{"formula": "K2PbCd2Te4", "sg": "C2/m", "case": "+2% uniaxial strain along [100]", "xc": "r2SCAN", "volume [Å³/atom]": 36.4}
{"formula": "Cd3Zn3SeTe5", "sg": "No. 10", "case": "P = 1.5 GPa", "xc": "r2SCAN", "volume [Å³/atom]": 24.6}
{"formula": "CdIn4P4Se", "sg": "No. 160", "xc": "PBEsol", "volume [Å³/atom]": 25.9}
{"formula": "SeO3", "sg": "No. 167", "xc": "PBEsol", "volume [Å³/atom]": 9.7, "experiment": "SeO3 (P-421c): volume = 15.32 Å³/atom (diffraction)"}
{"formula": "Hf2Ge", "sg": "No. 140", "case": "(110) in-plane biaxial strain of +1.6%", "xc": "HSE06", "volume [Å³/atom]": 19.7}
{"formula": "ordered Hg0.75Zn0.25S0.5Te0.5", "sg": "No. 156", "xc": "PBEsol", "volume [Å³/atom]": 28.3}
{"formula": "LuMn2Sn2", "sg": "No. 139", "case": "(100) in-plane biaxial strain of -4.5%", "xc": "HISS", "remark": "not the ground state", "volume [Å³/atom]": 22.2}
{"formula": "C26H10F2N4S2", "sg": "No. 2", "case": "P = 2 GPa", "xc": "HSE06+D3", "volume [Å³/atom]": 10.2, "experiment": "C26H10F2N4S2 (P-1) at ambient pressure: volume = 11.63 Å³/atom (298 K, diffraction)"}